1. BaCuCoAs2 (space group I-4m2, No. 119), (100)-oriented surface, 8.3 Å thick: PBE electron work function 3.68 eV
2. Hf2TiNbN4 (space group Pmn21, No. 31), sodium replacing hafnium (Na(Hf)) (site 2 of 2), 12.5% Na-doped: PBE density of states within about 0.4 eV of the Fermi energy 0.289 states/eV per atom
3. AgCu3O2 (space group R-3m, No. 166), (0001)-oriented surface, 6.1 Å thick: PBEsol+U+D3 surface energy γ 0.93 J/m2
4. ordered GaAs0.75P0.25 (space group P-43m, No. 215): HSE06@PBE computed electronic band gap 1.59 eV [expt.: GaAs0.75P0.25 (alloy, F-43m): band gap 1.72 eV (film, photoluminescence)]
5. ThAl2 (space group P6/mmm), (11-20) surface, 4.4 Å film: BLYP (remark: doubtful: it includes the strain energy of another functional's geometry) surface energy γ 1.06 J/m2
6. iron monosilicide (FeSi) (space group P63/mmc, No. 194), (10-10)-oriented surface, 4.8 Å thick: PBE (remark: doubtful) net magnetization 0.36 μB per atom
7. K2TaNbO6 (space group P4/mmm), neutral O vacancy (next to 2 Ta), 30-atom cell, from the pure elements: MACE-MPA-0 (machine-learned potential) E_f 5.10 eV
8. MgCu2-type BaPd2, neutral palladium vacancy (V(Pd)), cell size N_atoms = 24: r2SCAN+rVV10 density of states within about 0.4 eV of the Fermi energy 0.231 states/eV per atom
9. CsCl-type VMn, molybdenum replacing manganese (Mo(Mn)), 25% Mo-doped: PBE (remark: doubtful) relative change in mean atomic volume 6.674 %
10. CaZn2Si2 (space group Imm2, No. 44), (100)-oriented surface, 8.2 Å thick: LDA density of states within about 0.2 eV of the Fermi energy 0.370 states/eV per atom
11. YScTa2O8 (space group P2), neutral O vacancy (next to 1 Sc, 1 Ta and 1 Y), 24-atom cell: PBE computed largest energy gap near the Fermi level 2.927 eV, computed energy gap between occupied and unoccupied states 0.875 eV
12. alpha-quartz SiO2 (space group P3221), N substituting for O, 16.7% N: LDA total spin moment per cell 1 Bohr magnetons, maximum local spin moment 0.866 Bohr magnetons
13. Pt2Pd2Te7S (space group Cm), close pair: PBEsol closest separation of the S atom pair 3.186 Å
14. rock salt lead selenide, sulfur replacing selenium (S(Se)), 1 in every 16 substituted: PBE lattice parameter a 6.206 Å, mean dopant-site bond length (CN = 6) 3.053 Å, relative change in mean atomic volume -0.604 %
15. ordered GaP0.2As0.8 (space group Cm, No. 8), neutral arsenic vacancy (V(As)) (site 4 of 4), 30-atom cell, chemical potentials of the pure elements: r2SCAN+D3(BJ) (remark: doubtful: it includes the strain energy of another functional's geometry) E_f 3.90 eV
16. GaAl5Sb6 (space group Pm, No. 6), neutral antimony vacancy (V(Sb)) (site 5 of 6), 24-atom cell, chemical potentials of the pure elements: r2SCAN+D3(BJ) (remark: doubtful: it includes the strain energy of another functional's geometry) E_f 3.92 eV